Within HSE06, C12H14N2O5 (No. 2) is found to have a theoretical min. direct gap of 3.63 eV and a theoretical band-gap energy (incl. SOC) of 3.56 eV.
K2AgIn3F12 (No. 166) was studied in r2SCAN, where its theoretical min. direct gap equals 2.95 eV.
Within HSE06, BiMnCrO6 (No. 102) is found to have a theoretical min. direct gap of 1.28 eV and a theoretical band-gap energy (incl. SOC) of 1.30 eV.
K3TbSi2O7 (No. 193) was studied in r2SCAN (remark: 4f levels left out), where its theoretical min. direct gap equals 4.26 eV.
Mg2ScO2(BO3) (No. 55) was studied in HSE06, where its theoretical min. direct gap equals 6.61 eV and its theoretical band-gap energy (incl. SOC) equals 6.61 eV.
rutile PtO2 was studied in HSE06, where its theoretical min. direct gap equals 0.65 eV, its theoretical band-gap energy (incl. SOC) equals 0.74 eV and its theoretical SOC-corrected minimum direct gap equals 0.74 eV. In the lab, PtO2 (P-3m1) shows a band gap of 1.3 eV (film, optical).
Within HSE06, C17H16AgClN2 (No. 2) is found to have a theoretical min. direct gap of 4.54 eV and a theoretical band-gap energy (incl. SOC) of 4.50 eV.
Within r2SCAN+rVV10, Cs2LiLaI6 (No. 164) is found to have a theoretical min. direct gap of 3.45 eV and a theoretical band-gap energy (incl. SOC) of 3.33 eV.
Li2AgCuBr4 (Pmn21) was studied in r2SCAN+rVV10, where its theoretical min. direct gap equals 1.98 eV.
Within HSE06, CsNaThF6 (No. 147) is found to have a theoretical min. direct gap of 9.03 eV, a theoretical band-gap energy (incl. SOC) of 8.82 eV and a theoretical SOC-corrected minimum direct gap of 8.88 eV.
BiGaCrO6 (P42nm) was studied in r2SCAN, where its theoretical min. direct gap equals 0.74 eV and its theoretical band-gap energy (incl. SOC) equals 0.64 eV.
C9H27Ge4 (No. 148) was studied in HSE06, where its theoretical min. direct gap equals 5.16 eV and its theoretical band-gap energy (incl. SOC) equals 5.10 eV.
Within HSE06, C3H12Ag2Br2N6S3 (P2/c) is found to have a theoretical min. direct gap of 3.98 eV and a theoretical band-gap energy (incl. SOC) of 3.96 eV.
FeSe2O5 (No. 60) was studied in HSE06, where its theoretical min. direct gap equals 2.88 eV.
Within HSE06, Rb3Hg2Br5Cl2 (No. 139) is found to have a theoretical min. direct gap of 1.93 eV, a theoretical band-gap energy (incl. SOC) of 0.72 eV and a theoretical SOC-corrected minimum direct gap of 1.75 eV.
Within HSE06, Ba3SrY8Cu4O20 (Pm) is found to have a theoretical min. direct gap of 3.75 eV.